Calculated properties

compound & space group & observed & functional & result \\
\hline
Pb3O2(SO3) & Cmc21 & - & r²SCAN+rVV10 & effective mass of electrons in the layer plane 1.4 mₑ; electron density-of-states effective mass 1.4 mₑ; N$_C$ (300 K) 4.3e+19 cm^-3; CB1–CB2 separation 0.00 eV; valence-band hole effective mass 4.1 mₑ; intralayer hole effective mass 2.9 mₑ \\
Y$_2$AtBr$_2$ & No. 12 & - & r²SCAN+rVV10 & effective mass of electrons in the layer plane 1.8 mₑ; electron density-of-states effective mass 4.6 mₑ; N$_C$ (300 K) 2.5e+20 cm^-3; CB1–CB2 separation 0.05 eV; valence-band hole effective mass 10 mₑ; intralayer hole effective mass 8.1 mₑ \\
Mn$_2$TeS$_6$ & No. 12 & - & r²SCAN+rVV10 & effective mass of electrons in the layer plane 0.78 mₑ; electron density-of-states effective mass 1.9 mₑ; N$_C$ (300 K) 6.6e+19 cm^-3; energy difference from the first conduction band to the next with the same spin 0.03 eV; valence-band hole effective mass 1.2 mₑ; intralayer hole effective mass 1.2 mₑ \\
PbSO$_4$ & No. 62 & - & r²SCAN & effective mass of electrons in the layer plane 1.2 mₑ; electron density-of-states effective mass 3.1 mₑ; N$_C$ (300 K) 1.4e+20 cm^-3; CB1–CB2 separation 0.00 eV; valence-band hole effective mass 2.3 mₑ; intralayer hole effective mass 2.4 mₑ \\
alpha-SnSe & No. 62 & hole mass = 0.35 m_e (photoemission) & r²SCAN+rVV10 & effective mass of electrons in the layer plane 0.18 mₑ; electron density-of-states effective mass 0.43 mₑ; N$_C$ (300 K) 7e+18 cm^-3; CB1–CB2 separation 0.64 eV; valence-band hole effective mass 0.35 mₑ; intralayer hole effective mass 0.27 mₑ \\
C$_{17}$H$_{11}$CoN$_3$O$_4$ & No. 7 & - & r²SCAN+rVV10 & effective mass of electrons in the layer plane 20 mₑ; electron density-of-states effective mass 8.7 mₑ; N$_C$ (300 K) 6.4e+20 cm^-3; energy difference from the first conduction band to the next with the same spin 0.00 eV; energy offset to the CBM of the other spin channel 0.06 eV; valence-band density-of-states effective mass 13 mₑ \\
VO(AsO$_4$) & No. 14 & - & r²SCAN & effective mass of electrons in the layer plane 12 mₑ; electron density-of-states effective mass 12 mₑ; N$_C$ (300 K) 1.1e+21 cm^-3; CB1–CB2 separation 0.00 eV; valence-band hole effective mass 10 mₑ; intralayer hole effective mass 8.6 mₑ \\
C$_{32}$H$_{28}$MnO$_{10}$ & No. 2 & - & r²SCAN+rVV10 & effective mass of electrons in the layer plane 10 mₑ; electron density-of-states effective mass 6.8 mₑ; N$_C$ (300 K) 4.4e+20 cm^-3; energy difference from the first conduction band to the next with the same spin 0.01 eV; valence-band density-of-states effective mass 14 mₑ; effective density of states in the valence band at room temperature 1.3e+21 cm^-3 \\
AuAlTe$_2$ & No. 2 & - & r²SCAN+rVV10 & effective mass of electrons in the layer plane 0.34 mₑ; electron density-of-states effective mass 0.46 mₑ; N$_C$ (300 K) 7.9e+18 cm^-3; CB1–CB2 separation 0.31 eV; valence-band hole effective mass 0.77 mₑ; intralayer hole effective mass 0.71 mₑ \\
H5As3O10 & P-1 & - & r²SCAN+rVV10 & effective mass of electrons in the layer plane 0.54 mₑ; electron density-of-states effective mass 0.53 mₑ; N$_C$ (300 K) 9.8e+18 cm^-3; CB1–CB2 separation 2.20 eV; valence-band hole effective mass 9.3 mₑ; intralayer hole effective mass 7.3 mₑ \\
Tl$_2$Ca(SeO$_3$)$_2$ & No. 12 & - & r²SCAN+rVV10 & effective mass of electrons in the layer plane 0.61 mₑ; electron density-of-states effective mass 0.80 mₑ; N$_C$ (300 K) 1.8e+19 cm^-3; CB1–CB2 separation 1.18 eV; valence-band hole effective mass 1.5 mₑ; intralayer hole effective mass 2.9 mₑ \\
MoTe$_2$ & No. 64 & - & r²SCAN+rVV10 & effective mass of electrons in the layer plane 0.67 mₑ; electron density-of-states effective mass 2.1 mₑ; N$_C$ (300 K) 7.9e+19 cm^-3; CB1–CB2 separation 0.00 eV; valence-band hole effective mass 1.5 mₑ; intralayer hole effective mass 1.3 mₑ \\
CaZrCl6 & C2/m & - & r²SCAN+rVV10 & effective mass of electrons in the layer plane 1.9 mₑ; electron density-of-states effective mass 2.7 mₑ; N$_C$ (300 K) 1.1e+20 cm^-3; CB1–CB2 separation 0.06 eV; valence-band hole effective mass 4.0 mₑ; intralayer hole effective mass 3.1 mₑ \\
Cs(NH$_3$)$_2$Cl & No. 15 & - & r²SCAN+rVV10 & effective mass of electrons in the layer plane 0.51 mₑ; electron density-of-states effective mass 0.49 mₑ; N$_C$ (300 K) 8.5e+18 cm^-3; CB1–CB2 separation 1.68 eV; valence-band hole effective mass 9.5 mₑ; intralayer hole effective mass 9.0 mₑ \\
SrGeI4 & C2/m & - & r²SCAN+rVV10 & effective mass of electrons in the layer plane 0.34 mₑ; electron density-of-states effective mass 0.59 mₑ; N$_C$ (300 K) 1.1e+19 cm^-3; CB1–CB2 separation 0.68 eV; valence-band hole effective mass 1.2 mₑ; intralayer hole effective mass 1.0 mₑ \\
Bi(TeO$_3$)I & No. 14 & - & r²SCAN+rVV10 & effective mass of electrons in the layer plane 0.71 mₑ; electron density-of-states effective mass 1.8 mₑ; N$_C$ (300 K) 6.2e+19 cm^-3; CB1–CB2 separation 0.00 eV; valence-band hole effective mass 2.6 mₑ; intralayer hole effective mass 1.9 mₑ \\
AgPdCl$_6$ & No. 15 & - & r²SCAN+rVV10 & effective mass of electrons in the layer plane 6.8 mₑ; electron density-of-states effective mass 13 mₑ; N$_C$ (300 K) 1.2e+21 cm^-3; energy difference from the first conduction band to the next with the same spin 0.49 eV; valence-band hole effective mass 2.3 mₑ; intralayer hole effective mass 2.4 mₑ \\
KHSO$_5$·H$_2$O & No. 15 & - & r²SCAN+rVV10 & effective mass of electrons in the layer plane 4.0 mₑ; electron density-of-states effective mass 4.9 mₑ; N$_C$ (300 K) 2.7e+20 cm^-3; CB1–CB2 separation 0.08 eV; valence-band hole effective mass 25 mₑ; intralayer hole effective mass 24 mₑ \\
FrHCl$_6$ & No. 12 & - & r²SCAN+rVV10 & effective mass of electrons in the layer plane 5.4 mₑ; electron density-of-states effective mass 14 mₑ; N$_C$ (300 K) 1.3e+21 cm^-3; CB1–CB2 separation 1.05 eV; valence-band hole effective mass 6.4 mₑ; intralayer hole effective mass 5.5 mₑ \\
MoOF & No. 12 & - & r²SCAN+U+rVV10 & effective mass of electrons in the layer plane 2.4 mₑ; electron density-of-states effective mass 9.7 mₑ; N$_C$ (300 K) 7.5e+20 cm^-3; energy difference from the first conduction band to the next with the same spin 0.00 eV; valence-band hole effective mass 5.0 mₑ; intralayer hole effective mass 3.4 mₑ \\
Pb$_3$(BO$_3$)$_2$ & No. 12 & - & r²SCAN+rVV10 & effective mass of electrons in the layer plane 0.51 mₑ; electron density-of-states effective mass 1.5 mₑ; N$_C$ (300 K) 4.7e+19 cm^-3; CB1–CB2 separation 0.46 eV; valence-band hole effective mass 1.2 mₑ; intralayer hole effective mass 2.3 mₑ \\
MgPaBr$_6$ & No. 12 & - & r²SCAN+rVV10 & effective mass of electrons in the layer plane 6.2 mₑ; electron density-of-states effective mass 11 mₑ; N$_C$ (300 K) 9.1e+20 cm^-3; energy difference from the first conduction band to the next with the same spin 0.02 eV; energy offset to the CBM of the other spin channel 0.47 eV; valence-band density-of-states effective mass 22 mₑ \\
NaSbBr$_4$ & No. 5 & - & r²SCAN+rVV10 & effective mass of electrons in the layer plane 0.56 mₑ; electron density-of-states effective mass 2.5 mₑ; N$_C$ (300 K) 9.9e+19 cm^-3; CB1–CB2 separation 0.57 eV; valence-band hole effective mass 2.2 mₑ; intralayer hole effective mass 1.9 mₑ \\
Tl$_3$OF & No. 11 & - & r²SCAN+rVV10 & effective mass of electrons in the layer plane 0.35 mₑ; electron density-of-states effective mass 2.3 mₑ; N$_C$ (300 K) 9e+19 cm^-3; CB1–CB2 separation 0.04 eV; valence-band hole effective mass 0.67 mₑ; intralayer hole effective mass 0.93 mₑ \\